Computed values

In experiments on NbFeSb (F-43m), the thermal conductivity is 17 W/(m K) (polycrystal, 295 K). According to GGA-PBEsol, half-Heusler NbFeSb has a lowest optical phonon at the zone centre (negative if imaginary) of 211.4 cm⁻¹, a mean lattice thermal conductivity at 300 K of 27.51 W/(m K) and a mean lattice thermal conductivity at 300 K with a single isotope of each element of 27.75 W/(m K).
At the SCAN level, K2Te (Fm-3m, cubic) (+2% uniaxial strain along [001]) (remark: doubtful) shows a hole mass (harmonic mean over directions) of 5.807 m_e.
At the SCAN level, YScGa2N4 (P4mm, tetragonal) (remark: doubtful) shows a hole mass (harmonic mean over directions) of 0.424 m_e.
At the GGA-PBEsol level, HfNbSi2 (R-3m, rhombohedral) shows an elastic constant C13 of 123.9 GPa, an elastic constant C33 of 182.3 GPa, an elastic constant C44 of 111.9 GPa, a Drude plasma energy (mean over directions) of 4.093 eV, a Drude plasma energy (in the basal plane) of 4.403 eV and a Drude plasma energy (along c) of 3.389 eV.